Formula, Space group, Method, Volume [Å³/atom], measured
La-Sc-Pd-Ga compound La2ScPd3Ga4, P-4m2, DFT-r2SCAN, 21, -
Hf-Cu-Zn compound Hf2CuZn16, R3m, DFT-r2SCAN, 14, -
Ti-V compound Ti3V13, Amm2, DFT-r2SCAN, 15, -
NaSb3O4Br2, Amm2, DFT-r2SCAN, 18, -
Mg30NiMnO32, P4/mmm, r2SCAN+U, 9, -
ordered Sr0.5Ca0.5AgBi, P3m1, r2SCAN+rVV10, 27, -
Hf-Cu compound Hf2Cu7, C2/m, DFT-r2SCAN, 14, -
C16H16CuN2O10, P-1, r2SCAN+rVV10, 9, "volume 10.16 Å³/atom (296 K, diffraction)"